DFT results

IrSnSe4 in P-1 by r2SCAN+D3(BJ) → cell volume per atom 23 A^3/atom
LiO2 in #14 by DFT (PBEsol) → cell volume per atom 10 A^3/atom [lab value: LiO2 (Fm-3m): volume 8.59 Å³/atom (diffraction)]
SrO2 in Cmcm by sX-LDA → cell volume per atom 16 A^3/atom [lab value: SrO2 (I4/mmm): volume 13.76 Å³/atom (diffraction)]
Cu4InZr in #216 by MS-PBEl → cell volume per atom 15 A^3/atom